Cu2NiO2 [C2/c], spins up-down-up-down
functional: HSE
largest on-site spin moment: 1.649 μ_B
energy relative to the FM-initialized state: 12.29 meV per Ni atom

tetragonal La$_{2}$CrAlO$_{6}$ [P4/mmm]
functional: r²SCAN
remark: not the ground state
largest on-site spin moment: 2.441 μ_B

Mn2HgS2Te [Imm2]
functional: HLE16
remark: not the ground state
largest on-site spin moment: 4.553 μ_B

NiSb2O6 [Cmmm]
functional: HSE
largest on-site spin moment: 1.738 μ_B
experiment: NiSb2O6 (P42/mnm): ordered moment 1.6 μB (for Ni, 1.5 K, neutron powder diffraction)